Simulation summary

monoclinic Bi4Se3 [#12] | PBE+D3 | calculated band gap: 0.00 eV
WS2 [P63/mmc] | DFT (LDA) | calculated band gap: 0.82 eV; vs expt.: band gap 1.35 eV (2H)
orthorhombic AlSc2YN4 [#47] | r²SCANh | calculated band gap: 1.14 eV
Mn2AlB2 MAB phase [Cmmm], (100) surface, 10.1 Å film | DFT-PBEsol | calculated band gap: 0.00 eV; vs expt.: bulk Mn2AlB2 (Cmmm): band gap 0 eV (metallic, no gap)
trigonal AlGaNAs [#156], (11-20) slab, 5.4 Å slab | DFT-PBE | calculated band gap: 0.53 eV
monoclinic Ca6Ge2SO [#12] | DFT-HSE06 | calculated band gap: 1.15 eV
Heusler SnMnNi2 [#225], (110) slab, 8.4 Å slab | DFT (LDA) | calculated band gap: 0.00 eV
corundum-type In2O3 [#167], (0001) slab, 9.8 Å slab | HSE06@PBE | calculated band gap: 2.64 eV; vs expt.: bulk In2O3 (corundum (α), R-3c): optical gap 3.7 eV
monoclinic GeSi2N4 [#11], (010) slab, 4.5 Å slab | HSE06@PBE | calculated band gap: 1.76 eV
zinc-blende BP [#216], (110) slab, 6.4 Å slab | DFT-HSE06 | calculated band gap: 1.42 eV; vs expt.: bulk BP (zinc blende, F-43m): band gap 2.0 eV
monoclinic ordered Nb0.75Ta0.25Al2 [#8] | DFT-PBEsol | calculated band gap: 0.00 eV
AlInN2 [R3m], (11-20) surface, 4.9 Å film | HSE06@PBE | calculated band gap: 1.56 eV; vs expt.: Al0.5In0.5N (alloy, wurtzite, P63mc): optical gap 2.56 eV (film, sputtered on sapphire, degenerate n-type 10^20-10^21 cm-3, Burstein-Moss shifted)
trigonal ordered Si0.5Ge0.25Sn0.25 [#156] | PW91 | calculated band gap: 0.00 eV
triclinic ordered Si1.5Ge0.5N2O [#1] | DFT-r2SCAN | calculated band gap: 4.86 eV
tetragonal CaLi2GeO4 [#121] | HSE06@PBE | calculated band gap: 6.11 eV
orthorhombic TiO2 [#62], (010) slab, 3.7 Å slab | revPBE | calculated band gap: 3.35 eV; vs expt.: bulk TiO2 (phase not stated): band gap 3.0 eV (bulk)
orthorhombic Si2CN4 [#41], (100) slab, 11.1 Å slab | PBE0@PBE | calculated band gap: 5.87 eV
AlN, thin film exposing the (110) face, approximately 11 Å thick, with B on the outermost Al sites | HSE06@PBE | calculated band gap: 2.55 eV
monoclinic Au5Li2 [#12], (100) slab, 9.4 Å slab | DFT-PBE | calculated band gap: 0.00 eV
cassiterite (SnO2), (001) slab, 4.8 Å slab | HSE06@PBE | calculated band gap: 2.05 eV; vs expt.: SnO2 (P42/mnm): band gap 3.5 eV (n-type electrode)
rhombohedral Cu3InO2 [#166], (0001) slab, 13.1 Å slab | RPBE | calculated band gap: 0.45 eV
GeSiO4 [Cmmm], (010) surface, 6.1 Å film | HSE06@PBE | calculated band gap: 4.23 eV
tetragonal CdTi [#129], (100) slab, 7.2 Å slab | DFT-PBEsol | calculated band gap: 0.00 eV
S [P3221] | HSE06@PBE | calculated band gap: 2.63 eV; vs expt.: S (Fddd): band gap 2.65 eV (298 K)